At the DFT (PBE) level, orthorhombic Zr₂BiKO₆ (space group Pmm2, no. 25) shows a lattice parameter a of 4.144 Å, a lattice parameter b of 8.415 Å, a c-axis lattice parameter of 4.252 Å, a D_calc of 5.897 g/cm^3, a nearest-neighbor distance averaged over all atoms of 2.157 Å and a shortest center-to-vertex distance in the Zr coordination polyhedron of 1.983 Å.
According to AM05, monoclinic Cu₂Co₃ (space group C2/m, no. 12) ((100) biaxial strain, ε = -0.8%) has an average DOS within approximately ±0.2 eV of the Fermi level of 1.083 states/eV per atom, a spin polarisation near the Fermi level of -68.22 %, a largest atomic spin magnetic moment of 1.541 Bohr magnetons, a total energy per atom referenced to zero strain of 1.045 meV atom⁻¹ and an average in-plane stress (tensile positive) of -1.938 GPa.
At the DFT (PBE) level, LuTe (space group P63/mmc) shows a volume of 27.7 A^3/atom. Measurements on LuTe (Fm-3m) find a volume of 26.48 Å³/atom (diffraction).
At the DFT (r2SCAN) level, trigonal ZrHfSiO₆ (space group P3m1, no. 156) shows a heat of formation of -3.07 eV per atom.
According to DFT (PBE), cubic Ag₃NaI₄ (space group P-43m, no. 215) (remark: doubtful: it includes the strain energy of another functional's geometry) has a heat of formation of -0.59 eV per atom.
According to DFT (PBE), In2CuSn (space group C2/m) (at 0.5 GPa) has an average DOS within approximately ±0.2 eV of the Fermi level of 0.385 states/eV per atom and an average Fermi velocity of 11.19 10⁵ m/s.
At the revPBE level, tetragonal FeRe₂CSn (space group P4/mmm, no. 123) (remark: not the ground state) shows a magnetic moment per atom of 0.31 μB per atom.
According to PBE+D3(BJ), Ga2B2N3P (space group Pmm2) (at 2 GPa) has a d_max from Ga to its first coordination shell of 1.974 Å and a ΔV/V of -2.694 %.